Computed values

In experiments on HoMnO3 (P63cm), the ordered moment is 3.5 μB (hexagonal, for Mn, 4.2 K). Calculations on HoMnO3 (#185) with vdW-DF3-opt2 (remark: 4f moments left out) yield a μ_spin(Mn) of 3.02 μB. With DFT-PBEsol, we obtain for Heusler Ru2TiSi a formation energy of -0.92 eV per atom. With HSE06+D3, we obtain for UAs2 (P4/nmm) (remark: in its own antiferromagnetic order) a magnetization M of 0.00 Bohr magnetons per atom. Calculations on Ca5(BO3)3F (Cm) (on the r2SCAN structure) with GLLB-SC yield a computed band gap E_g of 8.24 eV. When AgGaS2 (I-42d) is measured, the Debye temperature is 255 K. Calculations on tetragonal AgGaS2 with r²SCAN+D3 yield a longitudinal acoustic velocity (v_L) of 4.52 km/s, a transverse sound velocity of 2.00 km/s and a Debye temperature θ_D of 240 K. Calculations on Tl2Hg3S4 (#15) with r²SCAN-L yield a formation energy of -0.30 eV per atom. In the lab, RbBi2 (Fd-3m) shows a = 9.609 Å (C15). With HSE06+D3, we obtain for RbBi2 (#227) an a of 9.394 angstrom. In experiments on GdPt2 (Fd-3m), the volume is 18.54 Å³/atom (diffraction). Calculations on C15 GdPt2 with BLYP yield a volume of 20.3 Å³/atom. Experiment gives Ti2O3 (R-3c) a volume of 10.53 Å³/atom (diffraction). With AM05, we obtain for corundum-type Ti2O3 (R-3c) a volume of 10.2 Å³/atom. In the lab, YPt3 (Pm-3m) shows a formation enthalpy of -347.6 kJ/mol (direct synthesis calorimetry). With rev-vdW-DF2, we obtain for L12 YPt3 (#221) a formation energy of -1.03 eV per atom. When ScAlO3 (Pnma) is measured, the bulk modulus is 218 GPa (GdFeO3-type perovskite, isothermal, from high-pressure compression). With PBEsol, Reuss's bound at 300 K, on the crystal relaxed again in that, we obtain for ScAlO3 perovskite (Pnma) a bulk modulus K of 206 GPa. With HSE06+D3, we obtain for tarapacaite (K2CrO4) (remark: the highest of several in any direction) a longitudinal optical phonon frequency at the Γ point of 1027 cm^-1. When Cr2O3 (R-3c) is measured, the electronic permittivity is 6.5 (square of refractive index). With DFT-HSE06, we obtain for Cr2O3 (R-3c) (on the r2SCAN+U structure) (remark: on the structure from r²SCAN+U) a high-frequency relative permittivity of 5.23. In the lab, PbCrO4 (P21/c) shows b = 7.406 Å (4.5 K, time-of-flight neutron powder diffraction, on the paper's own axes). Calculations on PbCrO4 (#14) with optB88-vdW yield an a of 6.844 angstrom, a lattice constant b of 7.468 angstrom, a unit-cell edge length c of 8.765 angstrom and a unit-cell angle β of 127.34 deg. Calculations on BaLa2In2S7 (#55) (on the r2SCAN structure) with DFT-HSE06 yield a computed min. direct gap of 2.24 eV. As measured, Si (Fd-3m) has a band gap of 1.12 eV (diamond cubic, 300 K, absorptance spectroscopy with Tauc analysis). Calculations on diamond cubic Si with r²SCAN0 yield a computed band gap E_g of 1.85 eV. As measured, Ba3NiSb2O9 (P63mc) has a volume of 14.15 Å³/atom (diffraction). Calculations on 6H-B phase of Ba3NiSb2O9 with PBE+U yield a volume of 14.4 Å³/atom. Experiment gives MnS (F-43m) an ordered moment of 5 μB (β, zinc blende, for Mn). With revTPSS, we obtain for β-MnS (F-43m) a μ_spin(Mn) of 3.93 μB. In experiments on LuPd (Pm-3m), the volume is 19.91 Å³/atom (diffraction). With B3LYP, we obtain for CsCl-type LuPd a volume of 21.1 Å³/atom. Measurements on SiC (F-43m) find a zone-centre TO phonon of 795 cm⁻¹ (zincblende, Raman). Calculations on beta-SiC with LAK yield a zone-centre transverse optical phonon frequency of 801 cm^-1. Calculations on melonite (NiTe2) with OFR2 yield a magnetization M of 0.00 Bohr magnetons per atom. Experiment gives LaAg (Pm-3m) a C11 of 60.3 GPa (270 K, elastic constant measurement) and a C12 of 43.2 GPa (270 K, elastic constant measurement). Calculations on CsCl-type LaAg (Pm-3m) with r²SCAN+rVV10 yield a shear modulus (isotropic average) of 18.1 GPa, a tensile modulus (isotropic) of 49.2 GPa, an orientation-averaged Poisson's ratio of 0.358, a C11 of 74.0 GPa, a C12 of 49.6 GPa and a C13 of 49.6 GPa. Calculations on spinel FeV2O4 with r²SCAN+rVV10 yield an atomisation energy per atom of 6.09 eV per atom. Experiment gives NiGa (Pm-3m) a formation enthalpy of -89.81 kJ/mol, or -0.4654 eV/atom (powder, 298 K, direct synthesis calorimetry). Calculations on B2 NiGa with BEEF-vdW, with its ensemble's spread yield a formation energy of -0.33 eV per atom. With r²SCAN, corrected for spin-orbit coupling, we obtain for scheelite-type EuWO4 a formation energy of -2.85 eV per atom. With r²SCAN+D4, we obtain for orthorhombic YFeO3 (Pnma) (remark: without LO-TO splitting) a highest Γ-point phonon frequency of 630 cm^-1. When Ti2GeC (P63/mmc) is measured, the bulk modulus is 211 GPa (MAX phase). Calculations on Ti2GeC MAX phase (#194) with DFT-r2SCAN yield a bulk modulus K of 166 GPa. Calculations on La4FeSb2S10 (#57) with DFT (LDA) yield a μ_spin(Fe) of 2.71 μB. As measured, KInSe2 (C2/c) has a band gap of 2.71 eV (film, UV/visible spectroscopy). Calculations on KInSe2 (C2/c) (on the r2SCAN+rVV10 structure) with r²SCAN0 yield a computed min. direct gap of 3.48 eV. Calculations on elpasolite Cs2NaBiCl6 with DFT-r2SCAN yield a formation energy of -1.87 eV per atom. Experiment gives Rb3Sb2Br9 (P-3m1) a volume of 37.89 Å³/atom (diffraction). With RPBE, we obtain for Rb3Sb2Br9 (#164) a volume of 44.0 Å³/atom. Experiment gives SrGa2S4 (Fddd) a = 12.222, b = 20.501, c = 20.843 Å (orthorhombic layered, single crystal, 293 K, Fddd setting, single-crystal XRD, on the paper's own axes). With PBE+D3, we obtain for SrGa2S4 (#70) an a of 12.199 angstrom, a lattice constant b of 20.454 angstrom and a unit-cell edge length c of 20.723 angstrom.